Computed values

* ordered Cd0.25Hg0.25Zn0.5Te (space group I-4, #82), uniaxial [110] strain of +2.25%: DFT (PBEsol) E(ε) − E(0) 2.368 meV per atom, longitudinal stress in uniaxial tension (+) or compression (−) 1.122 GPa
* TaNbO4 (space group Pmmm): DFT (r2SCAN) unit cell dimension a 2.882 Å, cell parameter along the b axis 7.002 Å, c-axis length 7.008 Å, crystal density 7.934 g/cc, mean nearest-neighbour distance 2.005 Å, shortest O–neighbor distance in the first coordination shell 1.979 Å
* Ni6CoMn (space group R-3m, #166), P = 4 GPa: DFT-LDA magnetization M 0.91 μ_B/atom
* PtCoRuSi6 (space group Imm2, #44), (100) biaxial strain, ε = +1%: DFT (PBE) average DOS within approximately ±0.2 eV of the Fermi level 0.392 states/eV per atom, E(ε) − E(0) 1.659 meV per atom, mean biaxial stress (tension positive) 1.694 GPa
* CdZnTe2 (space group P-4m2): DFT (r2SCAN) lowest zone-center optical phonon frequency (negative if imaginary) 46.02 cm^-1
* Ni2PI (space group P-6m2, #187): PBE+D2 average DOS within approximately ±0.2 eV of the Fermi level 0.824 states/eV per atom, average band velocity magnitude at EF 3.468 10⁵ m/s
* ordered SrSn0.5Ge0.5F4 (space group P4mm, #99): HSE06@PBE calculated minimum direct band gap 4.608 eV
* NbTaTiN3 (space group Imm2, #44), +2.4% shear, axes [010] and [100]: DFT (PBE) average DOS within approximately ±0.2 eV of the Fermi level 0.423 states/eV per atom
* Al3CuPtTi (space group Amm2, #38): DFT (PBE) average DOS within approximately ±0.2 eV of the Fermi level 0.462 states/eV per atom
* HfTaSi2 (space group R-3m, #166): MACE-MPA-0 (machine-learned potential) B0 123 GPa
* ordered MoS1.25Se0.75 (space group Cm, #8), (100) biaxial strain, ε = -3.6%: PET-MAD-S 1.6+D3(BJ) (machine-learned potential) volume per atom 17.7 Å3/atom
* Ruddlesden–Popper Sr3Ti2O7 (space group I4/mmm): DFT (PBE) calculated bandgap 1.88 eV [experimental value: band gap 3.2 eV (layered perovskite)]
* WMoS2Se2 (space group P-6m2), -0.5% biaxial strain in the (0001) plane: r2SCAN+D3(BJ) (remark: without LO-TO splitting) ω_max(Γ) 466 cm^-1
* GaBNP (space group P3m1, #156): DFT (PBEsol) volume per atom 11.7 Å3/atom
* tantalum phosphide (space group I41md, #109): PET-MAD-S 1.6+D3(BJ) (machine-learned potential) volume per atom 15.4 Å3/atom
* Gd2OTe2 (space group P21/c, #14): PBE+U magnetization M 0.00 μ_B/atom
* In3NP2 (space group Pm, #6), (001) biaxial strain, ε = -0.8%: DFT (PBEsol) volume per atom 21.4 Å3/atom
* AlCu2Ni (space group R-3m, #166), uniaxial [0001] strain of +0.75%: MACE-MPA-0 (machine-learned potential) E(ε) − E(0) 0.424 meV per atom, longitudinal stress in uniaxial tension (+) or compression (−) 1.448 GPa
* cesium silver indium chloride double perovskite: DFT-LDA calculated minimum direct band gap 0.660 eV
* ReTaS4 (space group P-6m2, #187): DFT-LDA (remark: doubtful: it includes the strain energy of another functional's geometry) formation enthalpy -0.87 eV/atom
* SnPb (space group R-3m, #166), +3% equibiaxial strain in (10-10), other strain components zero: DFT-LDA lowest zone-center optical phonon frequency (negative if imaginary) 29.18 cm^-1
* ordered Hf0.5Zr0.5C (space group R3m, #160): DFT (PBE) crystal density 7.503 g/cc, mean nearest-neighbour distance 2.187 Å, unit cell dimension a 3.582 Å, c-axis length 17.55 Å, average of the 4 shortest interatomic distances from the Zr site 2.200 Å
* zincblende gallium antimonide: revPBE (remark: without LO-TO splitting) ω_max(Γ) 208 cm^-1 [experimental value: highest zone-centre phonon 226 cm⁻¹ (by Raman scattering, on a bulk sample)]
* RuTiBa2O6 (space group P4/mmm, #123), -1.5% equibiaxial strain in (001), other strain components zero: DFT-LDA average DOS within approximately ±0.2 eV of the Fermi level 0.367 states/eV per atom
* 2H-zinc sulfide, +3.6% shear, axes [11-20] and [1-100]: DFT (PBE) mean nearest-neighbour distance 2.351 Å, shortest S–neighbor distance in the first coordination shell 2.351 Å, largest S–ligand distance in the first coordination shell 2.366 Å
* ordered Sn0.25Si0.25Ge0.5 (space group R3m, #160): MS2 volume per atom 24.8 Å3/atom
* MoTaN2 (space group P-6, #174), under uniaxial strain of +3% in the [11-20] direction, other dimensions fixed: DFT (PBEsol) mean nearest-neighbour distance 2.072 Å, shortest Ta–neighbor distance in the first coordination shell 2.143 Å, largest Ta–ligand distance in the first coordination shell 2.183 Å
* rutile-type iron(II) fluoride, uniaxial [001] strain of +1%: DFT (PBEsol) (remark: without LO-TO splitting) ω_max(Γ) 487 cm^-1 [experimental value: unstrained FeF2 (P42/mnm): highest zone-centre phonon 496 cm⁻¹ (polarized Raman scattering at room temperature)]
* iron platinum (space group R-3m, #166): PET-OMat-S (machine-learned potential) volume per atom 14.1 Å3/atom [experimental value: FePt (P4/mmm): volume 13.80 Å³/atom (diffraction)]
* ordered MoS0.5SeTe0.5 (space group Pm, #6): PET-OMat-S+D3(BJ) (machine-learned potential) (remark: without LO-TO splitting) ω_max(Γ) 429 cm^-1
* YPdC2 (space group Amm2): DFT (PBE) crystal density 6.581 g/cc, mean nearest-neighbour distance 1.877 Å, unit cell dimension a 3.582 Å, cell parameter along the b axis 4.763 Å, c-axis length 6.487 Å, average of the 4 shortest interatomic distances from the Pd site 2.119 Å
* Al5Cu3Co (space group P2/m, #10): DFT (PBEsol) volume per atom 15.2 Å3/atom